V3NbIr4 (space group I4/mmm)
functional: HSE06
calculated band-gap energy: 0.0 eV

TiP-type ZrAs (space group P63/mmc), +1.8% shear strain between [11-20] and [0001]
functional: HSE06
calculated band-gap energy: 0.0 eV
experiment: unstrained ZrAs (P63/mmc): band gap 0 eV (metallic, no gap)

Ti2BiSbAs2 (space group Cm)
functional: HISS
calculated band-gap energy: 0.0 eV

ZnCN2 (space group R-3m), -1.6% biaxial strain in the (11-20) plane
functional: HSE06
calculated band-gap energy: 3.3 eV
experiment: unstrained ZnCN2 (I-42d): band gap 4.32 eV (indirect gap)